At the optB86b-vdW level, CsCl-type YMg shows a bulk modulus B0 of 42 GPa. Experiment gives YMg (Pm-3m) a bulk modulus of 42 GPa (Voigt average from measured stiffnesses). At the RPBE level, aluminate sodalite Ca4Al6WO16 (space group I-43m, no. 217) shows a bulk modulus B0 of 77 GPa. In the lab, Ca4Al6WO16 (sodalite type) shows a bulk modulus of 59 GPa. According to AFQMC, under hydrostatic pressure, cubic perovskite strontium germanate (structure relaxed at the r²SCAN level) (remark: in a supercell of 10 atoms, carried to the infinite crystal by the RPA) has a bulk modulus B0 of 205 GPa. In experiments on it, the bulk modulus is 194 GPa (powder X-ray diffraction in a diamond anvil cell). At the r²SCANh level, B1 lithium chloride shows a bulk modulus B0 of 35 GPa. When it is measured, the bulk modulus is 29.7 GPa (NaCl structure, 298 K, adiabatic). At the r²SCAN, Reuss's bound at 300 K level, α-molybdenum disilicide shows a bulk modulus B0 of 211 GPa. In the lab, it shows a bulk modulus of 193.5 GPa (tetragonal, sample density 6.041 g/cm3, about 97% dense). According to r²SCAN+D3, portlandite calcium hydroxide has a bulk modulus B0 of 43 GPa. As measured, it has a bulk modulus of 39.6 GPa (trigonal portlandite (brucite group), single crystal, Brillouin spectroscopy). At the revPBE level, Ti2AlN MAX phase shows a bulk modulus B0 of 150 GPa. Experiment gives Ti2AlN (P63/mmc) a bulk modulus of 169 GPa (MAX phase). At the PET-OMat, Reuss's bound at 300 K, on a structure that the potential relaxed and DFT didn't level, cubic Laves phase cerium dialuminide shows a bulk modulus B0 of 67 GPa. In the lab, it shows a bulk modulus of 69 GPa. According to r²SCAN+rVV10, chalcopyrite-type zinc silicon phosphide has a bulk modulus B0 of 96 GPa. Experimentally, ZnSiP2 (I-42d) has a bulk modulus of 97.5 GPa (powder). At the vdW-DF3-opt2 level, CsMnBr3 (space group P63/mmc) shows a bulk modulus B0 of 19 GPa. At the revPBE+D3 level, orthorhombic lead hafnate (space group Pbam, no. 55) shows a bulk modulus B0 of 128 GPa. As measured, PbHfO3 (Pbam) has a bulk modulus of 142 GPa (orthorhombic perovskite). At the OFR2 level, rock-salt sodium bromide shows a bulk modulus B0 of 25 GPa. When it is measured, the bulk modulus is 19.9 GPa (NaCl structure, 298 K, adiabatic). At the PET-OMat, Reuss's bound at 300 K, on a structure that the potential relaxed and DFT didn't level, C15 ZrMo2 (space group Fd-3m) shows a bulk modulus B0 of 182 GPa. Experimentally, it has a bulk modulus of 200.4 GPa (C15 Laves, polycrystal, sample with 5% Mo, corrected for porosity, ultrasonic pulse-echo). At the vdW-DF2 level, cubic BaZrO3 (space group Pm-3m) shows a bulk modulus B0 of 141 GPa. According to vdW-DF-cx, NaAl11O17 (sodium beta-alumina) (space group P63/mmc, no. 194) has a bulk modulus B0 of 156 GPa. As measured, it has a bulk modulus of 150 GPa (beta alumina, ceramic, nominal composition). At the r2SCAN level, Na2Mg(CO3)2 (space group R-3, no. 148) shows a bulk modulus B0 of 78 GPa. In experiments on it, the bulk modulus is 68.6 GPa (single crystal, synchrotron single-crystal XRD in a diamond-anvil cell).